crystal  symmetry  system  method  cell volume per atom [Å3/atom]  experimental value
Pb₄Sn₂S₂Te₃Se  C2  -  r²SCAN  31  -
Li₄NI  R-3m  -  LDA  15  -
Pd₃In  Pm-3m  -  HSE06  16  -
Li₂SnI₆  R-3  -  LDA  31  -
Mg2Sb2S4BrCl  Cm  -  vdW-DF-cx  22  -
Ga₄N₃Sb  P3m1  -  HSE06  15  -
Cd₄HgSe₅  R3m  at 4 gigapascals  PBEsol  26  -
GaAl₂PSb₂  Imm2  -  GAM  27  -
Ni₄AgIn  Cmmm  -  OFR2  13  -
KNaTeCl₆  P312  -  r2SCAN+D3(BJ)-ATM  30  -
Cd₂ZnSe₃  I-4m2  at 1.5 gigapascals  r²SCAN  26  -
Ac₂O₃ (actinium oxide)  P-3m1  at 16 gigapascals  PBEsol  16  Ac2O3 (P-3m1) at ambient pressure: volume 18.16 Å³/atom (diffraction)
K2PdO2  Cmc21  -  HSE06  17  -
Ni₂AlSi₂  P-3m1  -  HSE06  12  -
Al₂S₃ (aluminum sulfide)  C2/m  (001) plane strained biaxially by -2%  rVV10  22  -
CuAlSnSe4  I-4  -1% biaxial strain in the (001) plane  LAK  26  -
AgCuAl₂O₄  P-6m2  (0001) plane strained biaxially by -3.6%  LDA+U  10  -
Cu₃PtGa₄  P4/mmm  -  r2SCAN+SOC  14  -
CrN (chromium nitride)  I4/mmm  -  HSE03  9  CrN (Fm-3m): volume 8.92 Å³/atom (diffraction)
Ca₃Nb₂O₈  C2/m  -  PET-OMat-S+D3(BJ) (machine-learned potential)  15  -
indium vanadate-V  -  (001) plane strained biaxially by +3%  PBEsol  11  unstrained InVO4 (Cmcm): volume 13.53 Å³/atom (diffraction)
PbS (lead sulfide)  P2₁/m  at 1.5 gigapascals  PBEsol  27  PbS (Fm-3m) at ambient pressure: volume 25.86 Å³/atom (120 K, diffraction)
wurtzite zinc sulfide  P6₃mc  -0.8% axial strain in the [11-20] direction  PET-OMAD-S (machine-learned potential)  19  unstrained ZnS (P63mc): volume 19.81 Å³/atom (diffraction)
SnGe₃S₈  P1  -  rev-vdW-DF2  26  -